Simulation summary

1. CaF2 (calcium fluoride) (Fm-3m), 2.5 GPa: B3LYP computed minimum vertical band gap 10.24 eV [observed: CaF2 (Fm-3m) at ambient pressure: smallest direct gap = 12.1 eV (far-UV reflectance)]
2. NaLaZr2O6 (I-42m), under biaxial strain of -1% in the (001) plane: PBE computed minimum vertical band gap 3.783 eV
3. In2Ga2SSe3 (P3m1): HSEsol computed minimum vertical band gap 1.293 eV
4. Mg2SnBr6, sheet, +1.6% biaxial strain in its plane: HSE03 computed minimum vertical band gap 3.787 eV
5. B20 ruthenium monosilicide: HSE06 (remark: doubtful: the step to a band edge, which was taken from another method's bands, may not hold here) computed minimum vertical band gap 0.722 eV [observed: band gap = 0.31 eV (activated resistivity)]
6. BiSi2NbO8 (I-4m2), +0.75% [001] uniaxial strain: PBE computed minimum vertical band gap 1.067 eV
7. KFeCl4 (potassium tetrachloroferrate(III)) (P21/c), ferromagnetic (010) sheets with alternating magnetization: PBE0 computed minimum vertical band gap 4.476 eV, largest on-site spin moment 3.911 μB
8. Rb3BiCl6 (Fm-3m): r2SCAN computed minimum vertical band gap 4.448 eV
9. Sb4Ga2Se6Te3, isolated sheet: PBE+D3 computed minimum vertical band gap 0.574 eV
10. Al3P2As (P3m1): HSE06@PBE computed minimum vertical band gap 3.141 eV
11. Ge2BiSbSe5 (Cm): LDA (VWN) (remark: doubtful: the gap is so narrow that the bands may be crossed or inverted) computed minimum vertical band gap 0.148 eV
12. InGa4As5 (R3m), at 4 GPa: PBEsol computed minimum vertical band gap 0.250 eV [observed: Ga0.8In0.2As (alloy, F-43m): band gap = 1.13 eV (film, 300 K, direct, epitaxial single crystal on (100) GaAs, n = 1e17 to 1e18 cm-3, electroreflectance)]